U3As4 (I-43d): calculated and measured properties

Lattice constant a: calculated: DFT-PBEsol 8.365 Å | lab: 8.507 Å (Th3P4 type); 8.521 Å (Th3P4 type)
Net moment: calculated: HSEsol 0.857 μB/atom; DFT-r2SCAN 0.857 μB/atom; BLYP 0.854 μB/atom; DFT-HSE06 0.857 μB/atom; MS0 0.856 μB/atom; DFT-PBEsol 0.844 μB/atom | lab: 0.784 μB (saturation moment per atom, Th3P4 type)
Band gap: calculated: MS0 0.00 eV; DFT-PBEsol 0.00 eV; HSEsol 0.00 eV; DFT-r2SCAN 0.00 eV; BLYP 0.00 eV; DFT-HSE06 0.00 eV | lab: 0 eV (a metal, no gap)
Bulk modulus: calculated: PET-OMat-S (machine-learned potential) 96.83 GPa | lab: 121 GPa
Formation energy: calculated: DFT-r2SCAN -1.096 eV/atom; DFT-PBEsol -0.674 eV/atom; PET-OMat-S (machine-learned potential) -0.749 eV/atom | lab: -720 kJ/mol, or -1.07 eV/atom (formation enthalpy, 298.15 K); -720 kJ/mol, or -1.066 eV/atom (formation enthalpy, 298 K)